Computed values

r²SCAN predicts that rhombohedral MgHgO₂ (space group R3̄m) has a high-frequency dielectric constant ε_∞ of 4.84, a vibrational part of the static dielectric constant of 3.37, a refractive index (RI) of 2.20, a birefringence of 0.262, a reflectivity below the band gap of 0.141 and an electronic polarizability volume of 7.14 Å³ per formula unit.
r²SCAN predicts that monoclinic Li₅ReO₆ (space group C2/m) has a wavenumber of the highest-lying longitudinal polar phonon of 803 1/cm.
HSE predicts that Li6Zr6HCl18 (space group P1) has a high-frequency dielectric constant ε_∞ of 3.84, a refractive index (RI) of 1.96, a birefringence of 0.051, a reflectivity below the band gap of 0.105 and an electronic polarizability volume of 76.5 Å³ per formula unit.
r²SCAN gives hexagonal ZrNiGa (space group P6̄2m) (remark: has imaginary modes; without LO-TO splitting) a top zone-centre optical mode of 238 1/cm.
r²SCAN+SOC predicts that electrons in orthorhombic dizinc stannate (Zn₂SnO₄) (space group Cmmm) has a Seebeck coefficient (1e+18 cm⁻³ doping, 900 K) of -439 uV/K, a Seebeck coefficient (1e+19 cm⁻³ doping, 900 K) of -247 uV/K and a Seebeck coefficient (1e+20 cm⁻³ doping, 900 K) of -93 uV/K.
r²SCAN+U predicts that Fe2Ge3O8 (space group C2/m) (at 600 K) has a cutoff frequency for 50% of the phonon heat transport in 100 nm grains of 88 1/cm and a cutoff frequency for 90% of the phonon heat transport in 100 nm grains of 287 1/cm.
r²SCAN gives monoclinic LuY₃O₆ (space group C2) a max. EO coefficient r_ij of 0.21 pm/V, a (n³r)_max of 1.53 pm/V and a maximum electro-optic figure of merit n³r/ε (ε along the field) of 0.12 pm/V.
r²SCAN+rVV10 predicts that trigonal Mo₂TeSeS₂ (space group P3m1) (at 300 K) (remark: metallic, and in good metals electrons carry most of the heat; the lattice part leaves out scattering by electrons, so may be too high) has an a-axis lattice thermal conductivity of 52 W m⁻¹ K⁻¹, a κ_L,b of 52 W m⁻¹ K⁻¹ and a lattice part of the thermal conductivity along c of 0.73 W m⁻¹ K⁻¹.
r²SCAN+U predicts that orthorhombic Li₂FeBr₄ (space group Cmmm) has a Li rms displacement from equilibrium along a, ⟨u_a²⟩^(1/2), at 298 K of 0.200 Å, an rms displacement u_rms of Li along [010] at T = 298 K of 0.184 Å, a u_rms of Li along c at 298 K of 0.192 Å, a Fe rms displacement from equilibrium along a, ⟨u_a²⟩^(1/2), at 298 K of 0.135 Å, an rms displacement u_rms of Fe along [010] at T = 298 K of 0.126 Å and a u_rms of Fe along c at 298 K of 0.116 Å.
HSE06+SOC predicts that electrons in tetragonal AgAlGeSe₄ (space group I4̄) has a maximum power factor per unit relaxation time (PF/τ) at 300 K of 6.7 ×10¹⁰ W/(m K² s), a maximum power factor per unit relaxation time (PF/τ) at 600 K of 20 ×10¹⁰ W/(m K² s) and a maximum power factor per unit relaxation time (PF/τ) at 900 K of 33 ×10¹⁰ W/(m K² s).
r²SCAN gives tetragonal Mg₂Zn₃SeS₄ (space group I4̄m2) an average Mg vibrational frequency ω_av of 265 1/cm, an average Zn vibrational frequency ω_av of 145 1/cm, an average Se vibrational frequency ω_av of 139 1/cm and an average S vibrational frequency ω_av of 261 1/cm.
r²SCAN+rVV10 and r²SCAN gives monoclinic AgAlP₂Se₆ (space group C2) (remark: signs depend on the cell's orientation) a piezoelectric constant d34 of 1.9 pC/N and a piezoelectric constant d36 of -0.1 pC/N.
r²SCAN gives cubic ZrRh₃B (space group Pm3̄m) an average Zr vibrational frequency ω_av of 137 1/cm, an average Rh vibrational frequency ω_av of 148 1/cm and an average B vibrational frequency ω_av of 592 1/cm.
r²SCAN predicts that orthorhombic BaDy₂CuO₅ (space group Pnma) (at 600 K) has a median mean free path of heat carriers of 25 nm, a κ-weighted median phonon speed of 2.6 km s⁻¹ and a median τ_ph (heat carriers) of 7.6 ps.
r²SCAN predicts that tetragonal Hf₂TiPd₄Sb₄ (space group I4̄2m) has a dominant Raman mode frequency of 231 1/cm, a percent area of the most intense Raman band of 13, a scattering efficiency of the strongest Raman line of 1300 ×10⁻⁹ per cm per sr, a differential Raman cross section per unit volume summed over all lines of 10000 ×10⁻⁹ per cm per sr and an average electronic permittivity ε_el of 18.06.
HSE06+SOC gives holes in orthorhombic barium yttrium oxide (BaY₂O₄) (space group Cmcm) a Seebeck coefficient (1e+18 cm⁻³ doping, 900 K) of 851 uV/K, a Seebeck coefficient (1e+19 cm⁻³ doping, 900 K) of 653 uV/K, a Seebeck coefficient (1e+20 cm⁻³ doping, 900 K) of 455 uV/K and a Seebeck coefficient (1e+21 cm⁻³ doping, 900 K) of 256 uV/K.
HSE06+SOC predicts that holes in monoclinic TaNbO₅ (space group Cc) has a Seebeck coefficient (1e+18 cm⁻³ doping, 300 K) of 638 uV/K, a Seebeck coefficient (1e+19 cm⁻³ doping, 300 K) of 440 uV/K, a Seebeck coefficient (1e+20 cm⁻³ doping, 300 K) of 251 uV/K and a Seebeck coefficient (1e+21 cm⁻³ doping, 300 K) of 111 uV/K.
r²SCAN predicts that cubic NbFeRuAl (space group F4̄3m) has a heat of formation of -0.46 eV per atom.
r²SCAN predicts that tetragonal NaLi₃(NH₂)₄ (space group I4̄) (remark: without LO-TO splitting) has a top zone-centre optical mode of 3488 1/cm.
r²SCAN+SOC predicts that holes in monoclinic Nb₂NiSe₂S₄ (space group C2/m) (remark: The undoped crystal's own electrons and holes change the coefficient by 10 μV/K or more up to 10²¹ per cm³ at 300 K, up to 10²¹ at 600 K and up to 10²¹ at 900 K, and the second set's often at heavier doping and lower temperature too. Those values, of which some even have their sign reversed, hang on the overlap, and on giving electrons and holes the same relaxation time. r2SCAN can close a real gap. HSE06 gives these bands no gap) has a Seebeck coefficient (1e+18 cm⁻³ doping, 600 K) of -13 uV/K, a Seebeck coefficient (1e+19 cm⁻³ doping, 600 K) of -13 uV/K, a Seebeck coefficient (1e+20 cm⁻³ doping, 600 K) of -14 uV/K and a Seebeck coefficient (1e+21 cm⁻³ doping, 600 K) of -27 uV/K.
r²SCAN+SOC predicts that electrons in orthorhombic Ag₂CdSiSe₂S₂ (space group Fmm2) has a Seebeck coefficient (1e+18 cm⁻³ doping, 600 K) of -361 uV/K, a Seebeck coefficient (1e+19 cm⁻³ doping, 600 K) of -177 uV/K and a Seebeck coefficient (1e+20 cm⁻³ doping, 600 K) of -57 uV/K.
HSE06+SOC gives holes in BeGeN2 (space group I-42d) a maximum power factor per unit relaxation time (PF/τ) at 300 K of 22 ×10¹⁰ W/(m K² s), a maximum power factor per unit relaxation time (PF/τ) at 600 K of 62 ×10¹⁰ W/(m K² s) and a maximum power factor per unit relaxation time (PF/τ) at 900 K of 100 ×10¹⁰ W/(m K² s).
r²SCAN+rVV10 predicts that ZrSeS (space group P3m1) (at 600 K) has a single-grain lattice thermal conductivity κ_l (a axis, 100 nm grain) of 4.1 W m⁻¹ K⁻¹, a lattice thermal conductivity κ_L of an individual 100 nm crystallite along the b axis of 4.1 W m⁻¹ K⁻¹ and a phonon thermal conductivity in the c direction inside one 100 nm grain of 0.76 W m⁻¹ K⁻¹.
r²SCAN gives monoclinic TlBiP₂S₆ (space group P2₁) a F_vib including zero-point energy at 50 K of 41 meV per atom, a F_vib including zero-point energy at 100 K of 36 meV per atom, a F_vib including zero-point energy at 200 K of 15 meV per atom, a F_vib including zero-point energy at 298 K of -16 meV per atom, a F_vib including zero-point energy at 600 K of -149 meV per atom and a F_vib including zero-point energy at 1000 K of -384 meV per atom.
PBEsol+U gives trigonal CaIr₂O₆ (space group P3̄1m) a wavenumber of the most intense infrared band of 581 1/cm, an intensity of the strongest IR band of 2185 km/mol, an IR intensity summed over all modes of 5815 km/mol and a wavenumber of the highest-lying longitudinal polar phonon of 607 1/cm.
r²SCAN predicts that triclinic Bi₄O₇ (space group P1̄) has a dimensionless Fröhlich coupling strength for electrons of 2.87, a polaron binding energy for electrons of 138 meV, an electron polaron effective mass of 2.6 m0 and an averaged LO-phonon energy E_LO of 46 meV.
r²SCAN+U gives cubic NaTl₂MoF₆ (space group Fm3̄m) a cell volume per atom of 16.0 Å^3/atom. In the lab, it shows a volume of 16.17 Å³/atom (diffraction).
HSE06+SOC gives electrons in rhombohedral tungsten(IV) telluride (WTe₂) (space group R3m) a Seebeck coefficient (1e+18 cm⁻³ doping, 900 K) of -560 uV/K, a Seebeck coefficient (1e+19 cm⁻³ doping, 900 K) of -500 uV/K, a Seebeck coefficient (1e+20 cm⁻³ doping, 900 K) of -309 uV/K and a Seebeck coefficient (1e+21 cm⁻³ doping, 900 K) of -137 uV/K.
r²SCAN+SOC gives electrons in orthorhombic strontium gallium sulfide (SrGa₂S₄) (space group Cccm) a maximum power factor per unit relaxation time (PF/τ) at 300 K of 5.7 ×10¹⁰ W/(m K² s), a maximum power factor per unit relaxation time (PF/τ) at 600 K of 16 ×10¹⁰ W/(m K² s) and a maximum power factor per unit relaxation time (PF/τ) at 900 K of 26 ×10¹⁰ W/(m K² s).
HSE06+SOC gives electrons in orthorhombic MgHg₂Se₃ (space group Imm2) a Seebeck coefficient (1e+18 cm⁻³ doping, 900 K) of -342 uV/K and a Seebeck coefficient (1e+19 cm⁻³ doping, 900 K) of -166 uV/K.
r²SCAN predicts that cubic Ti₃AlC₄ (space group Pm3̄m) (remark: without LO-TO splitting) has a top zone-centre optical mode of 613 1/cm.
r²SCAN+U predicts that monoclinic BaCo₂(PO₄)₂ (space group P2₁/c) has a mean onsite force constant of the barium atoms of 78 N/m, a mean onsite force constant of the cobalt atoms of 198 N/m, a mean onsite force constant of the phosphorus atoms of 1008 N/m and a mean onsite force constant of the oxygen atoms of 333 N/m.